First-principles data

1. In2HfF11 in Ibam: r²SCAN quadrupole coupling size (Hf) 1361 MHz, highest NQR line (Hf) 281 MHz
2. SrTa2Ir2 in I4/mmm: r²SCAN bulk modulus 142 GPa
3. Ag3B6O10I in Pnma: r²SCAN volume 13.2 Å³ per atom [measured: volume = 13.04 Å³/atom (293 K, diffraction)]
4. ScPd7Te2 in I4/mmm: r²SCAN states at the Fermi level per eV per atom of its element (Sc 3d) 0.12, states at the Fermi level per eV per atom of its element (Pd 4d) 0.41, states at the Fermi level per eV per atom of its element (Te 5s) 0.030, states at the Fermi level per eV per atom of its element (Te 5p) 0.78